Simulation summary

In experiments on bulk Cr (Im-3m), the band gap is 0 eV (a metal, no gap). According to HSE, the (311) facet of bcc chromium (6.4 Å film) has a calculated energy band gap of 0.00 eV.
At the PBEsol+DMFT level, O substituting for N (next to 3 Hf and 3 V) in HfV3Ga2N2 (P3m1) (1 in 8) shows a largest lasting magnetic moment of any d shell in the paramagnetic regime of 0.617 μ_B and a largest equal-time local magnetic moment of any d shell of 1.938 μ_B.
At the HSE level, Zn substituting for Tl in NaSr2TlCl6 (R3) (1 in 4) shows an a-axis length of 7.432 angstrom, a cell length c of 19.85 angstrom, a mean dopant-site bond length (CN = 6) of 3.116 angstrom and a change in average atomic volume of -1.721 %.
According to r2SCAN+D3(BJ), the (110) facet of CuGeNO (Pmc2_1, No. 26) (8.4 Å film) (remark: doubtful: it includes the strain energy of another functional's geometry) has an E_surf of 1.55 J/m².
At the HSE level, niobium on the titanium site in HfTiZn2 (P4/mmm, No. 123) (1 in 8) (remark: doubtful: it includes the strain energy of another functional's geometry) shows a substitutional energy of 0.55 eV.
At the MGGAC level, nickel on the zinc site in CFeLa2Zn (P4/mmm, No. 123) (1 in 6) shows a spin polarization P close to the Fermi level of -2.99 % and a largest local magnetic moment (spin contribution) of 2.235 μ_B.
At the SevenNet-0 (machine-learned potential) level, zirconium on the hafnium site in GeHfY (P4/nmm, No. 129) (1 in 8) shows a substitutional energy of -0.10 eV.
According to TASK, ClFeO4W (P4/nmm, No. 129) (remark: not the ground state) has a largest local magnetic moment (spin contribution) of 4.220 μ_B.
At the HSE level, indium on the lead site (next to 3 S and 3 Te) in Pb7S2Te5 (P-1, No. 2) (1 in 14) shows a substitutional energy of 0.67 eV.
At the HSE level, AuCu4Ag2In2 (C2/m) shows a formation enthalpy of -0.05 eV atom⁻¹.
At the HSEsol level, the (11-20) facet of Ba3Sr (P-6m2, No. 187) (4.3 Å film) shows a calculated energy band gap of 0.00 eV.
According to r²SCAN, the (010) facet of Ru6SiV5 (Cmmm, No. 65) (19.0 Å film) has an E_surf of 2.72 J/m².